Crystal  Space group  System  Functional  Remark  Result  expt.
AlPtZr  P-62m  -1% uniaxial strain along [1-100]  HSE12s+SOC  doubtful: the average over energy may be far from the value at the Fermi level itself, and can even change the other way  average DOS within approximately ±0.2 eV of the Fermi level 0.535 states/eV per atom  -
Ir2LaZn2  I4/mmm  -  SCAN  -  average DOS within approximately ±0.2 eV of the Fermi level 0.436 states/eV per atom  -
AuCuZn2  Pmmn  -1.6% biaxial strain in the (001) plane  DFT-LDA  -  average DOS within approximately ±0.2 eV of the Fermi level 0.295 states/eV per atom  -
LiPt2Zr  P4/mmm  -  HSE  -  average DOS within approximately ±0.2 eV of the Fermi level 0.245 states/eV per atom; Fermi velocity averaged over the Fermi surface 8.183 10⁵ m/s  -
TaPt2S2Se4  P3m1  on the lattice of TaSn2S2Se4  HSE  -  average DOS within approximately ±0.2 eV of the Fermi level 0.191 states/eV per atom  -
WPdNi2Ge2  P4mm  +1.12% shear strain between [110] and [001]  HSE  -  average DOS within approximately ±0.2 eV of the Fermi level 0.443 states/eV per atom; energy relative to the unstrained structure 0.320 meV per atom; shearing stress 0.688 GPa  -
InPd6Te  P4/mmm  +1% uniaxial strain along [110]  r²SCAN  -  average DOS within approximately ±0.2 eV of the Fermi level 0.454 states/eV per atom; energy relative to the unstrained structure 0.622 meV per atom; uniaxial stress (+ tensile, − compressive) 1.178 GPa  -
GeSbTe3  P2_1/m  +0.75% shear strain between [010] and [100]  DFT-LDA  doubtful  average DOS within approximately ±0.2 eV of the Fermi level 0.575 states/eV per atom  -
Pt3SSe4Te  P3m1  -  r²SCAN  -  average DOS within approximately ±0.2 eV of the Fermi level 0.213 states/eV per atom  -
GaTi3  I4/mmm  +3% biaxial strain in the (001) plane, other dimensions held  GGA-PBEsol  -  average DOS within approximately ±0.2 eV of the Fermi level 1.019 states/eV per atom; Fermi velocity averaged over the Fermi surface 2.305 10⁵ m/s; energy relative to the unstrained structure 22.52 meV per atom; average in-plane normal stress (+ tensile, − compressive) 7.752 GPa  -
CaCoAuSi2  I-4m2  -  GGA-PBEsol  -  average DOS within approximately ±0.2 eV of the Fermi level 0.574 states/eV per atom; DOS spin polarization near EF -10.19 %; shear modulus (VRH average) 58.75 GPa; E_Hill 150.5 GPa; c11 177.8 GPa; c12 60.81 GPa  -
Au2ZnGeS2Se2  Fmm2  -  DFT-LDA  -  average DOS within approximately ±0.2 eV of the Fermi level 0.084 states/eV per atom  -
ordered Zr0.8Ti0.2N  R-3m  -  LDA (VWN)  -  average DOS within approximately ±0.2 eV of the Fermi level 0.367 states/eV per atom  -
Al4Ni3Rh  P4/mmm  -  DFT-LDA  -  average DOS within approximately ±0.2 eV of the Fermi level 0.506 states/eV per atom  -
CoMoTa  P3m1  -  DFT-LDA  -  average DOS within approximately ±0.2 eV of the Fermi level 1.169 states/eV per atom; Fermi velocity averaged over the Fermi surface 3.309 10⁵ m/s; DOS spin polarization near EF -11.93 %; largest local spin magnetic moment μ_spin 0.667 Bohr magnetons  -
As2S2Te  I4/mmm  on the lattice of Sb2S2Te  DFT-LDA  -  average DOS within approximately ±0.2 eV of the Fermi level 0.474 states/eV per atom  -
lead nickelate (PbNiO3)  Pm-3m  -  AM05+U  -  average DOS within approximately ±0.2 eV of the Fermi level 0.548 states/eV per atom  -
Nb2Ti3V4  P-3m1  -1% biaxial strain in the (0001) plane  GGA-PBEsol  -  average DOS within approximately ±0.2 eV of the Fermi level 1.359 states/eV per atom; energy relative to the unstrained structure 1.889 meV per atom; average in-plane normal stress (+ tensile, − compressive) -1.715 GPa  -
MoInO2  R-3m  -  GGA-PBEsol  -  average DOS within approximately ±0.2 eV of the Fermi level 0.451 states/eV per atom; Fermi velocity averaged over the Fermi surface 5.871 10⁵ m/s  -
Sc3NiGa2Al3  P-62m  -  WC  -  average DOS within approximately ±0.2 eV of the Fermi level 0.309 states/eV per atom  -
NSiY3  Pm-3m  -  PBEsol+SOC  -  average DOS within approximately ±0.2 eV of the Fermi level 0.544 states/eV per atom  -
Au5Mn2Sb  I4/mmm  -  vdW-DF-cx  -  average DOS within approximately ±0.2 eV of the Fermi level 0.507 states/eV per atom; largest local spin magnetic moment μ_spin 4.033 Bohr magnetons  -
S2TaTe2Zr  P3m1  -1.2% uniaxial strain along [1-100]  SOGGA  -  average DOS within approximately ±0.2 eV of the Fermi level 0.584 states/eV per atom  -
N2TaTi2V  P4mm  -1.5% biaxial strain in the (100) plane  HSE  -  average DOS within approximately ±0.2 eV of the Fermi level 0.273 states/eV per atom  -
PdNi2B  Cmcm  +0.5% biaxial strain in the (001) plane  r²SCAN  -  average DOS within approximately ±0.2 eV of the Fermi level 0.601 states/eV per atom; energy relative to the unstrained structure 0.349 meV per atom; average in-plane normal stress (+ tensile, − compressive) 1.009 GPa  -
As2Se2SnTe2  I-4m2  -  r²SCAN  doubtful  average DOS within approximately ±0.2 eV of the Fermi level 0.321 states/eV per atom  -
CoAu3Al4  P-3m1  -  OFR2  -  average DOS within approximately ±0.2 eV of the Fermi level 0.504 states/eV per atom  -
HgSeSi  P3m1  -  OFR2  -  average DOS within approximately ±0.2 eV of the Fermi level 0.281 states/eV per atom; Fermi velocity averaged over the Fermi surface 7.387 10⁵ m/s  -
As2CaLaPd2  P-3m1  -  HSE  -  average DOS within approximately ±0.2 eV of the Fermi level 0.197 states/eV per atom  -
D019 Fe3Ga  -  +3% biaxial strain in the (0001) plane  WC  -  average DOS within approximately ±0.2 eV of the Fermi level 0.720 states/eV per atom; DOS spin polarization near EF 1.03 %; largest local spin magnetic moment μ_spin 2.158 Bohr magnetons  unstrained Fe3Ga (Fm-3m): ordered moment = 1.7 μB (for Fe)
Ag3SnSr4  Pmm2  -  r²SCAN  -  average DOS within approximately ±0.2 eV of the Fermi level 0.672 states/eV per atom  -
Co5Al  P-62m  +2% biaxial strain in the (0001) plane  r²SCAN  -  average DOS within approximately ±0.2 eV of the Fermi level 0.667 states/eV per atom; DOS spin polarization near EF -56.66 %; largest local spin magnetic moment μ_spin 1.814 Bohr magnetons  -